hafnium silicon telluride, two-dimensional structure, +0.5% biaxial strain in its plane / DFT-PBEsol (remark: doubtful) / density of states within about 0.2 eV of the Fermi energy: 0.313 states/eV per atom
cubic BaTiO3 (Pm-3m), at 4 GPa, started as Pm-3m / DFT-r2SCAN / volume: 12.5 A^3/atom; vs experimental value: BaTiO3 (Pm-3m) at ambient pressure: volume = 13.14 Å³/atom (298 K, diffraction)
TaCu₅ (P6₃22) / PET-MAD-S 1.6 (machine-learned potential) / lowest zone-center optical phonon frequency (negative if imaginary): 52.54 cm^-1
Na₂LiFeF₆ (P3̄m1) / PBE+U / volume: 13.1 A^3/atom
potassium hexachlorotitanate (P2₁/c) / DFT (LDA) / calculated electronic band gap: 2.03 eV
Ga₅P₂As₂Sb (I4̄m2) / GFN1-xTB (tight binding) / c44: 35.72 GPa
Ba₂SrZrTi₂O₉ (Cmmm) / MACE-MPA-0 (machine-learned potential) / heat of formation: -3.27 eV/atom
NaAgMnO₂ (Cccm) / PBE+U / heat of formation: -1.22 eV/atom
GeZrO₃ (P4mm) / DFT-PBE / calculated Eg (direct): 2.271 eV
B1 lead sulfide / GW (G₀W₀@PBE) / calculated Eg (direct): 0.649 eV; vs experimental value: smallest direct gap = 0.41 eV (rocksalt, 300 K, direct)
Pb₂BiNbO₆ (I4/m) / DFT-PBEsol / hole effective mass (harmonic mean over directions): 0.432 m0
zinc-blende gallium arsenide / MACE-MPA-0+D3(BJ) (machine-learned potential) / incompressibility: 74 GPa; vs experimental value: bulk modulus = 75 GPa (cubic)